DFT results

Within r2SCAN meta-GGA, Sc₂CO (space group No. 166) is found to have a magnetic moment of 0.00 Bohr magnetons per atom.
Ca₃Mg₅Cu₂P₆ (space group No. 156) was studied in r²SCAN+rVV10, where its formation energy from the elements equals -0.97 eV per atom.
Within r²SCAN+rVV10, KI (space group P63/mmc) is found to have a mass density of 3.18 g/cm^3, a formation energy ΔEcp relative to the most competing phases of 38 meV/atom and a crystal binding energy relative to isolated atoms of 2.84 eV per atom. In the lab, KI (Fm-3m) shows a density of 3.12 g/cm³ (293 to 298 K) and a cohesive energy of 2.7 eV per atom.
Within r2SCAN meta-GGA, ZrHg₃ (space group No. 221) is found to have a mean atomic volume of 21.4 A^3/atom. In the lab, it shows a volume of 20.79 Å³/atom (diffraction).
Within PBEsol against the same mixture, Rh₃PbB (space group No. 221) (compare: mixture) is found to have a ΔE vs. competing-phase mixture (PBEsol) of 44 meV/atom.
Within r2SCAN meta-GGA, a (112̄1) slab of ScRuGe (space group No. 189) is found to have a surface energy σ of 1.80 J m⁻².
MgCuAs (space group Pnma) was studied in r2SCAN meta-GGA, where its magnetic moment equals 0.00 Bohr magnetons per atom.
Within HSE06+D3, PbMgI₄ (space group No. 12) is found to have a formation energy from the elements of -0.92 eV per atom.
Ba₂PbB₆O₁₂ (space group No. 148) was studied in r²SCAN+rVV10, where its mass density equals 4.48 g/cm^3, its formation energy ΔEcp relative to the most competing phases equals 23 meV/atom and its crystal binding energy relative to isolated atoms equals 6.50 eV per atom.
Within HSE06 hybrid DFT, Ge(111) terminated with 2/3 H and 1/3 SH is found to have an ionization potential of 4.93 eV and an electron affinity (E_vac − EC) of 4.18 eV.
A (001) slab of Sr₂RuSi (space group No. 129) was studied in r²SCAN+rVV10, where its surface energy σ equals 0.37 J m⁻².
scandium oxyfluoride (space group No. 70) was studied in r2SCAN meta-GGA, where its bulk modulus K equals 165 GPa.
Within r2SCAN meta-GGA, the Cl/Si₁Ge₄Si₁/NC stack stretched by 1% and carrying 2.45×10¹³ holes cm⁻² is found to have a Stark shift of Eg of -99 meV, a VG of -2.83 V and a capacitive effective thickness of 1.66 nm.
Within HSE06 hybrid DFT, Li3OCl (space group P4/nmm) is found to have a calculated minimum vertical gap between the valence and conduction bands of 6.20 eV.
Sr₄N₂ICl (space group No. 166) was studied in r²SCAN+rVV10, where its calculated energy gap equals 2.18 eV.
Within HSE06 hybrid DFT, LuInI4 (space group C2/m) is found to have a calculated energy gap of 2.05 eV.